DFT results

At the PET-OMAD-S (machine-learned potential) level, RuVNb4 [Cmmm] shows a formation energy of -0.1 eV/atom.

According to r2SCAN+rVV10, PdS(101) surface [P4_2/mmc] (t_film = 15.1 Å) has a surface energy σ of 0.9 J m⁻².

At the r2SCAN+rVV10 level, Al2NiSc(001) surface [Cmcm] (t_film = 16.6 Å) shows a D(E) averaged from about 0.2 eV below to about 0.2 eV above EF of 0.470 states/eV per atom.

At the DFT-r2SCAN level, the (110) surface of ZrAgAl [I4mm] (10.7 Å film) shows a surface energy σ of 1.5 J m⁻².

At the DFT-r2SCAN level, Fe incorporated on the Co sublattice (FeCo) in Ga3Co2Sr [Cmcm] (1-in-8 replacement) (remark: doubtful: the cells may be in different spin or electronic states, so their differences needn't come from the stated change) shows a cell parameter a of 10.24 angstrom, a lattice parameter b of 8.147 angstrom, a cell length c of 4.986 angstrom, a ⟨d⟩ from the doped site to its 8 NNs of 2.507 angstrom and a relative change in volume per atom of 3.282 %.

At the HSE12s level, CuAu3(100) surface [I4/mmm] (t_film = 5.9 Å) shows an E_vac − EF of 4.8 eV.

According to MACE-MPA-0 (machine-learned potential), Ru incorporated on the Zn sublattice (RuZn) in zinc-blende ZnSe (1-in-16 replacement) has a ΔE_sub of 3.1 eV.

According to DFT-HSE06, Al2Ag5(110) surface [I4/mmm] (t_film = 8.7 Å) has a computed band gap of 0.0 eV.

According to BEEF-vdW, a neutral Te-on-Se antisite (TeSe) in a sheet of ZrSeTe (48-atom simulation cell) has a computed energy gap between occupied and unoccupied states of 0.000 eV.

At the DFT-r2SCAN level, Zn incorporated on the Au sublattice (ZnAu) in AuNaGe [Imm2] (1-in-8 replacement) shows a D(E) averaged from about 0.4 eV below to about 0.4 eV above EF of 0.240 states/eV per atom.

At the optB88-vdW level, RhMoTaTi(110) surface [F-43m] (t_film = 8.8 Å) shows a D(E) averaged from about 0.2 eV below to about 0.2 eV above EF of 0.705 states/eV per atom.

According to r2SCAN+rVV10, Ga4CoRu2Sc(11-20) surface [R-3m] (t_film = 4.2 Å) has a net spin moment of 0.2 Bohr magnetons per atom.

According to r2SCANh, a neutral O vacancy (VO) (site 1 of 2) in WNaKO2F4 [P4/nmm] (36-atom simulation cell) has a computed energy gap between occupied and unoccupied states of 0.000 eV.

At the DFT-r2SCAN level, P substituting for O in cubic antiperovskite Ca3GeO [Pm-3m] (1 in 8) shows a ΔE_sub of 6.3 eV.

According to DFT-PBEsol, the (100) surface of CoNiInSb [P21] (14.6 Å film) has an E_vac − EF of 4.4 eV.

According to BLYP, Be3N2(10-10) surface [P6_3/mmc] (t_film = 4.9 Å) has a computed minimum direct energy gap of 2.953 eV. In experiments on Be3N2 (Ia-3), the band gap is 3.8 eV (film, ellipsometry).

According to DFT-HSE06, a neutral Y vacancy (VY) in AuYSi [P31m] (27-atom simulation cell) has a D(E) averaged from about 0.4 eV below to about 0.4 eV above EF of 0.275 states/eV per atom.

According to SCAN+rVV10, Fe incorporated on the In sublattice (FeIn) (site 2 of 2) in In3Y9N2 [P-3m1] (1-in-6 replacement) (remark: doubtful: it includes the strain energy of another functional's geometry) has a ΔE_sub of 2.6 eV.

At the optB88-vdW level, Au3Y2Ca [P4/mmm] shows a D(E) averaged from about 0.4 eV below to about 0.4 eV above EF of 0.628 states/eV per atom.

At the rVV10 level, a nanosheet of Sb2SSeI2 [Pm] (layer number N = 1) shows an orientationally averaged effective hole mass (harmonic average) of 0.839 mₑ.

At the DFT-r2SCAN level, Nb substituting for Zr in Ba2ZrTiO6 [P4mm] (1 in 4) shows a ΔE_sub of 2.5 eV.

According to mBEEF, the (100) surface of LaRhGa [P4/nmm] (4.3 Å film) has a D(E) averaged from about 0.2 eV below to about 0.2 eV above EF of 0.983 states/eV per atom.

According to DFT-HSE06, Au incorporated on the Mg sublattice (AuMg) in SnMg6O8 [Fm-3m] (1-in-24 replacement) has a cell parameter a of 8.584 angstrom, a ⟨d⟩ from the doped site to its 6 NNs of 2.284 angstrom and a relative change in volume per atom of 1.819 %.

According to r2SCAN+rVV10, Si incorporated on the Ge sublattice (SiGe) in Fe6BGe2 [P-62m] (1-in-6 replacement) (remark: doubtful: it includes the strain energy of another functional's geometry) has a ΔE_sub of -0.7 eV.

According to DFT-r2SCAN, CrRuO4(010) surface [Cmmm] (t_film = 9.6 Å) (remark: doubtful) has an E_vac − EF of 6.0 eV.

At the DFT-r2SCAN level, RhTi5 [P4/mmm] shows a cell parameter a of 3.032 angstrom and a cell length c of 10.66 angstrom.

According to TM, the (010) surface of PbCd2Se3 [C2/c] (6.2 Å film) has an electron affinity of 4.0 eV.

At the BEEF-vdW level, Zn3LaSi(100) surface [I4mm] (t_film = 4.2 Å) (remark: doubtful: it includes the strain energy of another functional's geometry) shows a surface energy σ of 1.1 J m⁻².

According to AM05, a neutral Zn vacancy (site 7 of 7) in CdZn7S6Se2 [P1] (32-atom cell, from the pure elements) (remark: doubtful: it includes the strain energy of another functional's geometry) has an E_f of 3.7 eV.

At the PET-OMAD-S+D3(BJ) (machine-learned potential) level, Zn2CdSe2Te [P3m1] shows a lowest zone-centre optic mode frequency (negative when imaginary) of 30.86 1/cm.

According to r2SCAN+rVV10, InWO4 [Cmmm] has a D(E) averaged from about 0.2 eV below to about 0.2 eV above EF of 0.180 states/eV per atom.

According to r2SCAN+D3(BJ)-ATM, a neutral Hf vacancy (VHf) in a sheet of ZrHfS4 (24-atom simulation cell) has an IP of 6.6 eV.